First-principles data

| Compound | Symmetry | System | Functional | Result | observed |
|---|---|---|---|---|---|
| tetragonal Co₂B | I4/mcm, #140 | - | GGA-PBE | volume 8.7 Å³/atom | volume = 8.85 Å³/atom (diffraction) |
| In2GaAlN4 | P3m1 | - | GW (G0W0 from PBE) | calculated smallest direct gap 0.949 eV | - |
| Cr6Zn6B | Fd-3m | - | GGA-PBE | largest spin moment on one atom 2.650 μB | - |
| wurtzite ZnS | - | +1.5% biaxial strain in the (10-10) plane | GGA-PBEsol | mean electron effective mass 0.17 m_e | unstrained ZnS (P63mc): electron mass = 0.28 m_e (experimental value quoted from Madelung's 1992 compilation) |